First-principles data

SnGe3S6Se2 (space group R-3m); DFT-LDA; volumetric mass density: 4.686 g cm⁻³; mean distance to the closest neighbouring atom: 2.438 Å; unit cell dimension a: 6.961 Å; c-axis lattice parameter: 17.40 Å; mean Sn–neighbor distance (6 nearest neighbors): 2.544 Å; mean Ge–neighbor distance (6 nearest neighbors): 2.448 Å
β-silver(I) telluride(010), 6.8 Å thick film; DFT (PBE); conduction band minimum below the vacuum level: 4.0 eV
2H-gallium monosulfide, nanosheet, number of layers: 2; PBE+D3(BJ); ionization energy: 6.0 eV; vs observed: GaS (P63/mmc): ionisation energy 6.5 eV (ultraviolet photoemission in ultrahigh vacuum)
ordered Cd$_{0.5}$Zn$_{0.5}$Se$_{0.5}$Te$_{0.5}$ (space group P3m1); DFT (PBEsol); volume: 28 Å3/atom
ordered In$_{0.75}$Ga$_{0.25}$N (space group Cm); DFT (PBE); shortest interatomic distance: 1.993 Å
β-GaAlO$_3$(001), 22.2 Å thick film; DFT (PBE) (remark: doubtful: it includes the strain energy of another functional's geometry); surface energy: 1.2 J m⁻²
Mo3Sb7 (space group Im-3m); TPSS (remark: doubtful); average DOS within approximately ±0.4 eV of the Fermi level: 0.703 states/eV per atom
PbHfO3 (space group Pbam), Sb substituting for Pb (4-fold site), 1 in 8; DFT (PBEsol); unit cell dimension a: 5.847 Å; b lattice parameter: 11.68 Å; c-axis lattice parameter: 8.159 Å; mean dopant–neighbour distance over the 4 closest atoms: 2.448 Å; volume change per atom: 0.070 %